Calculated properties

| crystal | space group | case | theory | remark | result | lab value |
|---|---|---|---|---|---|---|
| BaTiW29Al4Ge2B32 | Cm | - | DFT-r2SCAN | - | formation enthalpy -0.39 eV/atom | - |
| Ba2Pt4CuSb3 | P-4m2, no. 115 | - | DFT-r2SCAN | - | magnetization M 0.00 μB/atom | - |
| Li3Mg2Be2Al3S10 | I-42d | - | G0W0@r2SCAN | - | theoretical lowest direct energy gap at the G0W0 level including spin–orbit interaction 5.36 eV; theoretical difference between the direct and fundamental band gaps (G0W0+SOC) 0.00 eV | - |
| LiTlBa2Mg4Cr2O8(PO4)4 | R3, no. 146 | - | DFT-r2SCAN | - | theoretical smallest direct gap 2.93 eV; theoretical band gap in the presence of spin-orbit coupling 2.92 eV | - |
| tungstia (WO3) | R3c, no. 161 | - | r2SCAN+U | - | ρ 7.17 g/cm³; E_compound − E_competing phases 9 meV per atom | WO3 (P21/c): density 7.27 g/cm³ (X-ray density) |
| Pb5ThHf4O15 (11-20) | R3c, no. 161 | - | DFT-r2SCAN | - | E_surf 1.10 J/m^2 | - |
| NbPd3 (20-21) | P63/mmc, no. 194 | - | DFT-r2SCAN | - | E_surf 2.02 J/m^2 | - |
| Co4AgSb12 (110) | Im-3, no. 204 | no spin | DFT-r2SCAN | - | E_surf 0.82 J/m^2 | - |
| delafossite CuInO2 | R-3m | elements: metals | DFT-r2SCAN | - | minimum site-exchange energy of two unlike atoms 2.40 eV | - |
| CaCu5V2O12 (10-1) | C2, no. 5 | - | DFT-r2SCAN | - | E_surf 0.65 J/m^2 | - |
| NaLi5Ni6Sn6 | P21/m | - | DFT-r2SCAN | - | formation enthalpy -0.25 eV/atom | - |
| Ni12FeO13 | R-3, no. 148 | - | r2SCAN+U | - | formation enthalpy -1.25 eV/atom | - |
| Cs3Na2Ti8O18 | Pm | - | DFT-r2SCAN | the magnetic order is undecided | maximum local moment m_max 0.25 Bohr magnetons; energy by which FM order is favored over the best competing order -2 meV per magnetic atom | - |
| Y2RuIr | P4/mmm | - | DFT-r2SCAN | - | ρ 9.93 g/cm³; E_compound − E_competing phases 52 meV per atom; crystal binding energy relative to isolated atoms 6.01 eV/atom; total density of states (TDOS) at EF 0.44 per eV per atom | - |
| Ti2Ge | Pnma | - | DFT-r2SCAN | the magnetic order is undecided | maximum local moment m_max 0.67 Bohr magnetons; μ_0M_s 0.00 T; abs(P(EF)) 0.00 %; energy by which FM order is favored over the best competing order -3 meV per magnetic atom | - |
| Pt4Ge | P3m1 | - | r2SCAN+rVV10 | - | magnetization M 0.00 μB/atom | - |
| yttrium orthoborate (YBO3) | R-3c, no. 167 | - | DFT-PBEsol | - | modulus of rigidity 57 GPa; modulus of elasticity 150 GPa | - |
| La6Sc4Ga3Al2BO24 | I-42d, no. 122 | - | DFT-HSE06 | - | V/N 12.8 Å3/atom | - |
| TlGa15As16 (311) | I-43m, no. 217 | - | DFT-r2SCAN | - | E_surf 0.87 J/m^2 | - |
| Ba6Mg23 | Fm-3m, no. 225 | H at an interstitial site | DFT-PBEsol | - | E_bind (single H interstitial) 0.81 eV; volume occupied by a single inserted H atom -13.7 Å3; net spin moment change of the simulation cell after inserting one hydrogen atom -0.87 Bohr magnetons | - |
| FrSm63 | Fm-3m, no. 225 | - | DFT-r2SCAN | 4f moments left out | magnetization M 0.00 μB/atom | - |
| silicon diiodide (SiI2) | P63/m, no. 176 | - | DFT-HSE06 | - | theoretical VBM–CBM gap 1.87 eV | - |
| Zr6Pt7Ga16 | Fm-3m | interstitial He | DFT-r2SCAN | - | net spin moment change of the simulation cell after inserting one helium atom 0.00 Bohr magnetons | - |
| VRe4B3 | I4/mcm, no. 140 | - | DFT-r2SCAN | - | ρ 15.83 g/cm³; E_compound − E_competing phases 137 meV per atom; crystal binding energy relative to isolated atoms 6.98 eV/atom; total density of states (TDOS) at EF 0.54 per eV per atom | - |
| MnHf2Te2 | I4/mmm, no. 139 | - | DFT-r2SCAN | - | formation enthalpy -0.56 eV/atom | - |
| RhPbBi | Fmmm, no. 69 | - | DFT-r2SCAN | - | ρ 12.64 g/cm³; E_compound − E_competing phases 92 meV per atom; crystal binding energy relative to isolated atoms 3.59 eV/atom; total density of states (TDOS) at EF 0.59 per eV per atom | - |
| Ni2Zn3Si | Fd-3m | elements: metals | DFT-r2SCAN | - | minimum site-exchange energy of two unlike atoms 1.09 eV | - |
| LiCu3S2 (111) | Pn-3m, no. 224 | - | DFT-r2SCAN | - | IP 3.88 eV | - |
| Y6ThIr6 | I4mm | - | DFT-r2SCAN | the magnetic order is undecided | magnetization M 0.01 μB/atom | - |
| Ge4SbTe3 | R-3m, no. 166 | - | r2SCAN+rVV10 | - | formation enthalpy 0.01 eV/atom | - |
| Bi24V2O41 | P222, no. 16 | - | DFT-r2SCAN | - | bulk modulus B0 56 GPa | - |
| α-cobalt metal (10-11) | P63/mmc, no. 194 | - | DFT-r2SCAN | - | work function Φ 4.76 eV | Co (P63/mmc): work function 5 eV (UPS) |